Computed values

compound	space group	system	functional	remark	mean atomic volume [Å3/atom]	measured
Ga3InPSb3	Amm2	+3% biaxial strain in the (100) plane	DFT (r2SCAN)	-	29.3	-
C14H16Cl2N2O6	P-1	at 1.5 GPa	r2SCAN+rVV10	-	8.5	C14H16Cl2N2O6 (P-1) at ambient pressure: volume = 9.91 Å³/atom (180 K, diffraction)
Ge	Im-3m	-	DFT (LDA)	-	18.2	Ge (Fd-3m): volume = 22.64 Å³/atom (298 K, diffraction)
Br2Cl4KNiSb	C2	-	hybrid DFT (HSE06)	-	31.0	-
CsCu2F6Rb	I422	at 4 GPa	DFT (LDA)	doubtful	12.7	-
Sr2Cu3O5	Immm	-2.25% biaxial strain in the (001) plane	DFT (PBEsol)	-	11.9	-
HfO3Zn	Amm2	-	DFT (r2SCAN)	-	16.9	-
C7H6FN3O4S2	P1	-1.2% biaxial strain in the (001) plane	PET-OMAD-S+D3(BJ) (machine-learned potential)	-	10.7	-
C18H14O2Se2	P-1	-	r2SCAN+D3(BJ)	-	10.6	-
SrPdAl2	P21/m	-	DFT (r2SCAN)	-	22.5	-
ZrGe	Pnma	at 8 GPa	DFT (r2SCAN)	-	17.8	-
Cl2FLa	R3m	+1% uniaxial strain along [1-100]	r2SCAN+D3(BJ)	-	23.8	-
AgAl2S4	P-42m	-	DFT (PBEsol)	-	21.3	-
Cd3S4Zn	P-43m	-	CHGNet 0.3.0 (machine-learned potential)	-	24.7	-
GaInLa6Mn2S14	P3	spins alternating (0001) planes	DFT (r2SCAN)	-	23.5	-
Bi2ClS4Y	C2/m	at 1.5 GPa	PET-MAD-S 1.6 (machine-learned potential)	-	23.9	-
FeCoNi	Amm2	-	DFT (PBEsol)	-	10.6	-
CuGa4MnSe8	R3m	-	DFT (PBEsol)	-	21.0	-
UCo2Ge2	I4/mmm	+1.6% biaxial strain in the (001) plane	DFT (LDA)	-	15.0	unstrained UCo2Ge2 (I4/mmm): volume = 15.81 Å³/atom (diffraction)
Al5GaN5Sb	P3m1	+2.25% biaxial strain in the (0001) plane	r2SCAN+rVV10	-	13.5	-
LuNbO6Sr2	C2/m	-	hybrid DFT (HSE06)	-	13.8	-
CHf2N3Zr2	P3m1	-	DFT (r2SCAN)	-	12.0	-
AlCl6Pd	P-1	-	PET-OMAD-S (machine-learned potential)	-	20.4	-
Hg2Mg5S4Se3	R3m	+4.5% biaxial strain in the (11-20) plane	hybrid DFT (HSE06)	-	26.4	-